1. NaIn3P2Te2 [P-4m2], -3% biaxial strain in the (001) plane: HISS average volume per atom 29.8 Å3/atom
2. Ir4P4Te3S [R3]: r²SCAN average volume per atom 17.8 Å3/atom
3. beryllium telluride [P4₂/mnm, #136], at 4 GPa: HSE average volume per atom 22.0 Å3/atom
4. MgAgCu2 [I-4m2]: GGA-PBEsol average volume per atom 14.2 Å3/atom
5. RuIrAu₂ [I4̄m2, #119]: HSE average volume per atom 15.3 Å3/atom
6. Zn2Ga3AlO8 [R-3m], +1.5% biaxial strain in the (0001) plane: r²SCAN average volume per atom 10.3 Å3/atom
7. Ti₆PdPt [Pm3̄, #200]: PET-OMat-S (machine-learned potential) average volume per atom 16.1 Å3/atom
8. GeSiC [P3m1], -1% uniaxial strain along [0001]: HSE average volume per atom 14.0 Å3/atom
9. CaBi₂ZrO₆ [R3, #146], at 4.5 GPa: r²SCAN average volume per atom 14.3 Å3/atom
10. MgScNO [P4/mmm, #123], at 5 GPa: HSEsol average volume per atom 10.1 Å3/atom
11. HfTi2N [Cmmm]: LDA average volume per atom 14.1 Å3/atom
12. TaMo₅ [Cmmm, #65]: SevenNet-l3i5 (machine-learned potential) average volume per atom 16.2 Å3/atom
13. ordered Rb₀.₅K₀.₅Br [Fm3̄m, #225]: LDA average volume per atom 29.6 Å3/atom
14. ordered MgZn₀.₂₅Cd₀.₇₅Al [P4̄3m, #215]: HSEsol average volume per atom 21.4 Å3/atom
15. germanium [Cmcm, #63]: Tersoff (force field) average volume per atom 25.0 Å3/atom [experiment: Ge (Fd-3m): volume = 22.64 Å³/atom (298 K, diffraction)]
16. Sr5CaAg4Zn2 [C2/m]: r2SCAN+D4 average volume per atom 28.4 Å3/atom
17. Ir₃Pt [P4/mmm, #123]: vdW-DF-C09 average volume per atom 14.4 Å3/atom
18. cubic titanium trialuminide, -0.5% uniaxial strain along [110]: LDA average volume per atom 14.9 Å3/atom
19. BaTlS₆I [P6̄m2, #187]: GGA-PBEsol average volume per atom 29.8 Å3/atom
20. Mo5NbRh2 [P-4m2]: r2SCAN+SOC average volume per atom 15.5 Å3/atom
21. W2NiAl3 [R-3m], -3% uniaxial strain along [0001]: OFR2 average volume per atom 13.3 Å3/atom
22. Be4ZnCd3Se8 [P1]: MACE-MPA-0 (machine-learned potential) average volume per atom 22.3 Å3/atom
23. InGa₅As₃Sb₃ [P3m1, #156], +0.8% biaxial strain in the (0001) plane: N12 average volume per atom 26.8 Å3/atom
24. YGe₂ [P6/mmm, #191]: GGA-PBEsol average volume per atom 20.9 Å3/atom